{"compound": "molybdenum telluride (MoTe₂)", "system": "nanosheet", "method": "PBEsol", "mean nearest-neighbor separation [Å]": 2.700, "out-of-plane distance between the outermost atoms [Å]": 3.605, "unit-cell edge length a [Å]": 3.483, "mean bond length between the Te site and its 3 nearest neighbours [Å]": 2.700}
{"compound": "monoclinic iron cobalt boride (FeCoB₂)", "space_group": "P2₁/m, No. 11", "system": "uniaxial [010] strain of +1.5%", "method": "PET-OMat-S (machine-learned potential)", "mean atomic volume [Å^3/atom]": 7.9}
{"compound": "trigonal gold aluminum selenide (AuAlSe₂)", "space_group": "P3̄m1, No. 164", "method": "LAK", "E_form [eV per atom]": -0.28}
{"compound": "cubic potassium tantalum niobium oxide (K₂TaNbO₆)", "space_group": "Fm3̄m, No. 225", "method": "r²SCAN", "polycrystalline transverse sound velocity [km s⁻¹]": 4.703, "θD from the mean sound velocity [K]": 664.2}
{"compound": "trigonal NiCuAl intermetallic", "space_group": "P3m1, No. 156", "method": "PBEsol", "near-Fermi-level density of states (DOS, window half-width ≈ 0.2 eV) [states/eV per atom]": 0.456}
{"compound": "PdZnP4", "space_group": "Pc", "system": "-1% uniaxial strain along [001]", "method": "PBE", "harmonic mean of the directional hole effective masses [mₑ]": 0.633}
{"compound": "TiNbSi4", "space_group": "F222", "system": "-3.6% biaxial strain in the (010) plane", "method": "r²SCAN", "mean atomic volume [Å^3/atom]": 13.4}
{"compound": "SC16 GaAs", "system": "at a pressure of 4 GPa", "method": "PET-OMat-S (machine-learned potential)", "remark": "without LO-TO splitting", "highest-frequency Γ mode without LO–TO splitting [cm^-1]": 258, "experiment": "GaAs (F-43m) at ambient pressure: highest zone-centre phonon = 269.1 cm⁻¹ (polycrystal, 295 K, micro-Raman)"}
{"compound": "trigonal Nb₆CN₂", "space_group": "P3̄1m, No. 162", "system": "P3̄1m-ordered, unlike-pair fraction 67%", "method": "LDA", "remark": "doubtful: it includes the strain energy of another functional's geometry", "relative energy E_rel (reference: P312 ordering) [meV atom⁻¹]": 15.27}
{"compound": "copper oxide (CuO)", "system": "nanosheet", "method": "PBEsol", "vacuum work function [eV]": 4.96}
{"compound": "rutile FeF₂", "space_group": "P4₂/mnm, No. 136", "method": "PBE", "mean atomic volume [Å^3/atom]": 12.5, "experiment": "volume = 12.17 Å³/atom (diffraction)"}
{"compound": "ScTlS2", "space_group": "P63/mmc", "system": "+2.4% biaxial strain in the (10-10) plane, other dimensions held", "method": "PBE", "computed minimum vertical band gap [eV]": 1.773}
{"compound": "Zr2TiC3", "space_group": "Immm", "method": "PBE+rVV10L", "near-Fermi-level density of states (DOS, window half-width ≈ 0.2 eV) [states/eV per atom]": 0.154}
{"compound": "tetragonal CoAgAl intermetallic", "space_group": "I4mm, No. 107", "system": "uniaxial [001] strain of -0.8%", "method": "r²SCAN", "average band velocity magnitude at EF [10⁵ m/s]": 4.696}
{"compound": "trigonal ordered CdS₀.₅Se₀.₅", "space_group": "P3m1, No. 156", "method": "PBE+D3", "effective mass of electrons [mₑ]": 0.08}
{"compound": "tetragonal lithium indium oxide (LiInO₂)", "space_group": "I4₁/amd, No. 141", "system": "biaxially strained by +1.2% in the (001) plane", "method": "PBEsol", "mean atomic volume [Å^3/atom]": 11.0}